DFT results

## CoNi$_{2}$Cu (R$\bar{3}$m)
EAM (force field) results
K$_{0}$: 161 GPa

## AsS$_{2}$, free-standing 2D crystal
HISS results
ionization potential: 6.42 eV

## Sc$_{3}$Co$_{2}$Al$_{4}$ (P$\bar{6}$), Co$_\text{Al}^{×}$ (11-fold site), relative to the pure elements, supercell of 27 atoms
DFT (PBEsol) results
energy of formation: 0.86 eV

## Hf3S3Se2Te (R3), sheet, 2 layers
rVV10 results
computed lowest direct bandgap: 1.230 eV

## ordered K$_{0.5}$Li$_{0.5}$Br (Cmcm)
hybrid DFT (HSE06) results
lattice parameter a: 4.291 Å
lattice constant b: 14.69 Å
c: 7.623 Å
crystallographic density D$_{x}$: 2.845 g/cm^3
⟨d$_{NN}$⟩: 2.732 Å
shortest interatomic distance: 2.528 Å

## Ti$_{2}$WCu (P4/mmm), O$_\text{i}^{×}$, supercell of 32 atoms
DFT (PBEsol) results
DOS near E$_{F}$ (about ±0.4 eV): 0.900 states/eV per atom

## BeP2 (P41212), (001) surface, 17.0 Å film
MS2 results
remark: doubtful: it includes the strain energy of another functional's geometry
specific surface energy: 0.82 J/m2

## Sb$_{2}$Ga$_{2}$O$_{4}$SeS (I4mm)
GAM results
direction-averaged optical dielectric constant: 7.673
mean long-wavelength refractive index: 2.770

## V3Au2 (I4/mmm), (110) surface, 6.5 Å film
TM results
work function φ: 4.72 eV

## Cr$_{6}$GaGe (Pm$\bar{3}$), Sn$_\text{Ga}$, 1-in-4 replacement
hybrid DFT (HSE06) results
remark: doubtful: it includes the strain energy of another functional's geometry
substitution energy: 1.44 eV

## YCuSTe (P2$_{1}$/c)
DFT (r2SCAN) results
formation enthalpy: -1.37 eV/atom

## Zr$_{2}$VN$_{2}$(110) slab (C2/m), 16.4 Å thick
PET-MAD-S 1.6 (machine-learned potential) results
specific surface energy: 2.60 J/m2

## PdN$_{2}$O$_{6}$ (P2$_{1}$/c), free-standing 2D crystal, 1-layer
r²SCAN+rVV10 results
cleaving energy: 0.37 J/m2

## ordered Mg$_{0.4}$Zn$_{0.6}$S$_{0.2}$Se$_{0.8}$ (Imm2)
DFT-LDA results
computed band-gap energy: 1.68 eV

## MgGa$_{6}$Al (P4/mmm), V$_\text{Mg}^{×}$, relative to the pure elements, supercell of 32 atoms
r²SCAN+SOC results
energy of formation: 0.37 eV

## Hf$_{2}$N$_{2}$Se (Immm)
hybrid DFT (HSE06) results
lattice parameter a: 3.576 Å
lattice constant b: 4.113 Å
c: 11.91 Å
crystallographic density D$_{x}$: 8.799 g/cm^3
⟨d$_{NN}$⟩: 2.254 Å
shortest interatomic distance: 2.125 Å

## Cu$_{2}$Si (P$\bar{6}$2m), V$_\text{Si}^{×}$ (site 1 of 2), 27-site supercell, μ_Si at the Si-rich limit
hybrid DFT (HSE06) results
remark: doubtful: it includes the strain energy of another functional's geometry
energy of formation: -0.12 eV

## ScInSe$_{2}$ (R3m)
DFT (r2SCAN) results
atomic volume: 25.6 Å³/atom

## Fe2Pt5Pd5 (C2/m)
DFT (r2SCAN) results
DOS near E$_{F}$ (about ±0.4 eV): 0.784 states/eV per atom
spin polarization near the Fermi level: -17.63 %
maximum site-projected spin moment: 3.556 μ_B

## MoCo$_{2}$Ni(100) slab (I$\bar{4}$m2), 3.5 Å thick
DFT (r2SCAN) results
DOS near E$_{F}$ (about ±0.2 eV): 0.945 states/eV per atom
spin polarization near the Fermi level: -35.81 %
maximum site-projected spin moment: 1.894 μ_B

## Ta$_{2}$InSe$_{2}$S$_{2}$(100) slab (Imm2), 5.1 Å thick
DFT (r2SCAN) results
specific surface energy: 0.89 J/m2

## chalcopyrite MgSiP$_{2}$, Sb$_\text{Mg}$, 1-in-16 replacement
hybrid DFT (HSE06) results
remark: doubtful
total spin moment m$_{s}$ of the cell: 1 μ_B

## Sn$_{2}$TiO$_{4}$ (P4$_{2}$/mbc), Tl$_\text{Sn}$, 1-in-8 replacement
DFT (PBEsol) results
computed max. energy gap near E$_{F}$: 0.683 eV
computed highest occupied to lowest unoccupied eigenvalue gap: 0.000 eV
measured: Sn2TiO4 (P42/mbc): optical gap = 1.5 eV (roughly, the onset of the photovoltage, at an unstated temperature, by surface photovoltage spectroscopy, on a powder)

## B$_{2}$NP (R3m), V$_\text{B}^{×}$ (site 4 of 4), supercell of 32 atoms
DFT (r2SCAN) results
mean radial displacement of the defect's first coordination shell (positive outward): 0.114 Å
greatest distance moved by any host atom: 0.221 Å

## IrRh$_{2}$NiAl$_{4}$ (R$\bar{3}$m)
DFT (PBEsol) results
DOS near E$_{F}$ (about ±0.4 eV): 0.478 states/eV per atom

## Mg$_{3}$Zr (P4/mmm), Mg$_\text{Zr}^{×}$, supercell of 32 atoms
DFT (r2SCAN) results
mean radial displacement of the defect's first coordination shell (positive outward): 0.004 Å
greatest distance moved by any host atom: 0.049 Å

## Ca$_{3}$PClIBr (Pmmm)
DFT (r2SCAN) results
average electron effective mass: 0.38 m₀

## Mg$_{8}$La, (110) thin film, ~14 Å thick ({100} of the parent cubic lattice), outermost Mg replaced by In
HSE03+SOC results
DOS near E$_{F}$ (about ±0.2 eV): 0.506 states/eV per atom

## MnS$_{2}$O$_{6}$F$_{2}$ (P$\bar{3}$)
DFT (r2SCAN) results
maximum site-projected spin moment: 4.439 μ_B

## Ni$_{3}$Sn(100) slab (I4/mmm), 3.8 Å thick
DFT (r2SCAN) results
⟨d$_{NN}$⟩: 2.412 Å
distance between the top and bottom atomic planes of the slab: 2.964 Å
shortest interatomic distance: 2.363 Å

## La$_{2}$YCu$_{3}$O$_{6}$(110) slab (C2/m), 3.6 Å thick
hybrid DFT (HSE06) results
computed lowest direct bandgap: 3.286 eV

## AuAg$_{4}$Sn, (010) thin film, around 9 Å in thickness, indices relative to the ordered structure's axes, outermost Sn exchanged for Sb
PBEsol+D3 results
remark: doubtful
DOS near E$_{F}$ (about ±0.2 eV): 0.380 states/eV per atom